Simulation summary

Q: What does HSE give for rhombohedral Sb$_{2}$Te$_{3}$?
A: The calculated band gap is 0.44 eV.
Measurements on it find a band gap of 0.3 eV (300 K).

Q: What does an optimally tuned hybrid with spin-orbit coupling give for double perovskite Sr$_{2}$ScSbO$_{6}$ (P2$_{1}$/c)?
A: The calculated band gap is 6.59 eV.

Task: estimate the HSE result for Cu$_{16}$Zn$_{8}$Sn$_{7}$MoS$_{32}$ (I$\bar{4}$).
Answer: calculated band gap 1.42 eV

Q: What does HSE06+D3 give for cubic MoF$_{6}$ (Im$\bar{3}$m)?
A: The calculated band gap is 6.27 eV.

Q: What does HSE give for Ag2InGaTe4 (I-4)?
A: The calculated band gap is 1.13 eV.
Measurements on AgGa0.5In0.5Te2 (alloy, I-42d) find a band gap of 1.16 eV (film, 295 K, optical absorption edge).

Task: estimate the r2SCAN+rVV10 result for UIrAl (P-62m).
Answer: calculated band gap 0.00 eV

Task: estimate the HSE result for SrCaMgTeO$_{6}$ (Pc).
Answer: calculated band gap 4.87 eV

Q: What does r2SCAN+rVV10 give for CoGa$_{2}$Se$_{4}$ (P$\bar{3}$m1)?
A: The calculated band gap is 0.00 eV.

Q: What does r²SCAN give for Al$_{2}$GeO$_{4}$(OH)$_{2}$ (Pna2$_{1}$)?
A: The calculated band gap is 4.77 eV.

Q: What does r2SCAN+U give for CaNiTeO6 (P312)?
A: The calculated band gap is 1.92 eV.

Task: estimate the r²SCAN result for ordered Hf$_{3}$Sn$_{0.125}$Si$_{1.875}$ (Imm2).
Answer: calculated band gap 0.00 eV

Task: estimate the r2SCANh result for CaTi$_{8}$Sn$_{15}$O$_{32}$ (Cm).
Answer: calculated band gap 1.89 eV

Q: What does r2SCAN+rVV10 give for AgIn$_{31}$Te$_{16}$Se$_{32}$ (Cm)?
A: The calculated band gap is 0.10 eV.

Q: What does HSE give for ordered ZnSiAs$_{0.5}$P$_{1.5}$ (C2)?
A: The calculated band gap is 1.88 eV.

Task: estimate the G0W0 with spin-orbit coupling result for ZrGe2O6 (C2/c).
Answer: calculated band gap 7.07 eV

Q: What does HSE give for Na$_{2}$HfTeO$_{6}$ (R$\bar{3}$)?
A: The calculated band gap is 4.97 eV.

Q: What does HSE give for MgHgZn2S4 (I-4)?
A: The calculated band gap is 2.59 eV.

Task: estimate the r²SCAN result for Na$_{6}$PdSi$_{2}$ (R$\bar{3}$m).
Answer: calculated band gap 0.00 eV

Task: estimate the HSE result for K24Ag7InF48 (P-1).
Answer: calculated band gap 2.80 eV

Task: estimate the r2SCAN+U result for LiGe$_{2}$VO$_{6}$ (C2/c).
Answer: calculated band gap 1.74 eV

Q: What does HSE give for Pb$_{9}$TiO$_{11}$ (P4)?
A: The calculated band gap is 2.41 eV.

Task: estimate the r2SCAN+rVV10 result for CsNbN$_{2}$ (I$\bar{4}$2d).
Answer: calculated band gap 2.09 eV

Q: What does HSE give for ordered Cd$_{0.6}$Zn$_{0.4}$Te$_{0.2}$Se$_{0.8}$ (Imm2)?
A: The calculated band gap is 1.27 eV.

Task: estimate the HSE result for Nb$_{2}$Sb$_{4}$O$_{15}$ (P2$_{1}$).
Answer: calculated band gap 3.47 eV